Computed values

LaLiMo2O8 [I-4], at 2 GPa; PBEsol; relative change in volume ΔV/V_0: -2.725 %
HfN4Ti3 [R-3m], +1% uniaxial deformation along [0001]; r2SCAN; mean transverse normal strain: -0.265 %
AlGaMg3O6 [R3m], +1.5% uniaxial deformation along [0001]; PBE; average electron effective mass: 0.33 m_0
Ge4STe3 [Pm]; HSE06@PBE (remark: doubtful: the step to a band edge, which was taken from another method's bands, may not hold here); calculated energy band gap: 0.39 eV
germanium oxide [Pccn], +4.5% biaxial strain parallel to (001); r2SCAN; calculated energy band gap: 3.40 eV; vs expt.: unstrained GeO2 (rutile, P42/mnm): band gap 4.6 eV (single crystal, spectroscopic ellipsometry)
Cd2Mg2Se3Te [P3m1], +1.2% biaxial strain parallel to (0001); PBE; out-of-plane strain ε_⊥ for the (0001) orientation: -0.995 %
CrMoO6 [Amm2], under biaxial strain of +1.5% in the (001) plane, other dimensions fixed; r2SCAN; hole conductivity effective mass (directional harmonic mean): 1.602 m_0; E(ε) − E(0): 3.745 meV per atom; mean in-plane stress (negative in compression): 3.143 GPa
GaN5O14 [I-4], at 3 GPa; rev-vdW-DF2; calculated energy band gap: 1.79 eV
Ga2InN6Sc3 [Cm], +1.5% biaxial strain parallel to (001); r2SCAN+rVV10 (remark: doubtful); hole conductivity effective mass (directional harmonic mean): 1.045 m_0
TiSe2, sheet, +1.5% biaxial strain in its plane; PET-MAD-S 1.6 (machine-learned potential); E(ε) − E(0): 4.236 meV per atom; average in-plane stress (tensile positive): 1.225 N/m
beta-cadmium indium selenide [I-4]; PET-MAD-S 1.6+D3(BJ) (machine-learned potential); volume per atom: 28.5 Å³ per atom
Sn6SSe3Te2 [C2/m], -1.2% biaxial strain in the (001) plane; r2SCAN; E(ε) − E(0): 2.343 meV per atom; mean in-plane stress (negative in compression): -1.081 GPa
ZnGeO2 [P4mm]; LDA; lowest zone-center optical phonon frequency (negative if imaginary): 97.81 cm-1
In4PN3 [P-43m]; PBEsol; calculated energy band gap: 0.00 eV
AlIn [R-3m]; PBEsol; a-axis lattice constant: 3.139 angstrom; lattice constant c: 14.76 angstrom; ρ: 5.607 g/cm^3; average nearest-neighbour interatomic distance: 3.056 angstrom
NaTiNBr [R3m], +1% biaxial strain in the (11-20) plane; PBEsol; a-axis lattice constant: 3.327 angstrom; lattice constant c: 20.24 angstrom; ρ: 4.260 g/cm^3; average nearest-neighbour interatomic distance: 2.360 angstrom; d_min(Na–first shell): 2.584 angstrom; longest Na bond length in the first coordination shell: 2.605 angstrom